First-principles data

Crystal & Space group & Case & observed & Theory & Remark & Maximum zone-center phonon frequency (no LO-TO splitting) [1/cm] \\
\hline
CaMnF4 & I4/mcm & -2.4% isotropic strain within the (001) plane & - & SevenNet-l3i5 (machine-learned potential) & without LO-TO splitting & 406 \\
GaAlAsSb & P3m1 & at 0.5 GPa & - & PBEsol & without LO-TO splitting & 327 \\
GeSe2 & - & two-dimensional (2D) nanosheet & - & PBE+D3(BJ) & without LO-TO splitting & 288 \\
Ge9Sn & R3m & - & - & PET-OMAD-S (machine-learned potential) & without LO-TO splitting & 277 \\
Sc3InAl2N6 & Cm & +1.5% isotropic strain within the (001) plane & - & PBEsol & without LO-TO splitting & 682 \\
PdAu2InSn & P3m1 & - & - & PET-OMat-S (machine-learned potential) & without LO-TO splitting & 151 \\
ZrGeTe & P4/nmm & - & - & MACE-MPA-0 (machine-learned potential) & doubtful: it relaxed to a cell whose proportions differ from the given one's by over 8%; without LO-TO splitting & 203 \\
MgCdS2 & P3m1 & using the MgCdSe2 cell parameters & - & PBE & without LO-TO splitting & 242 \\
AlAs & - & using the AlP cell parameters & unstrained AlAs (zinc blende, F-43m): highest zone-centre phonon = 363 cm⁻¹ (Raman) & LDA & without LO-TO splitting & 407 \\
Hg2SeTe & P3m1 & - & - & MACE-MPA-0 (machine-learned potential) & without LO-TO splitting & 137 \\
TaNb3Se8 & Cmmm & - & - & PBEsol & without LO-TO splitting & 282 \\
Sr2ZrSnO6 & Amm2 & - & - & MACE-MPA-0 (machine-learned potential) & without LO-TO splitting & 735 \\